Computed values

Crystal; Symmetry; System; Method; Volume [Å³/atom]; expt.
Li3InAl2S6; I-4; -; PET-MAD-S 1.6 (machine-learned potential); 20.8; -
CdCN2; R-3m; -; HSE06; 13.4; volume = 13.10 Å³/atom (diffraction)
Ta3NbCo4Ge4; P-43m; uniaxial [110] strain of -0.5%; rVV10; 15.9; -
Y2CrN3; C2/m; -; PET-OMat-S (machine-learned potential); 13.0; -
B2SiGe3P2; C2; -; LDA; 15.8; -
ScPdAg; Fmm2; -; PBEsol; 17.2; -
ScSi2NbO8; I-4; -; r2SCAN+rVV10; 9.3; -
PtAg3; Pm-3m; -; EAM (force field); 15.9; -
fergusonite YNbO4; C2/c; -; SCAN+rVV10; 12.2; volume = 12.22 Å³/atom (diffraction)
L12 FePd3; -; 7.5 GPa; MEAM (force field); 13.7; -
α-rhombohedral B; -; under biaxial strain of -1.2% in the (0001) plane; PBEsol; 7.0; unstrained B (R-3m): volume = 7.32 Å³/atom (diffraction)
Sr2IrCu; R3m; -; r2SCAN; 31.1; -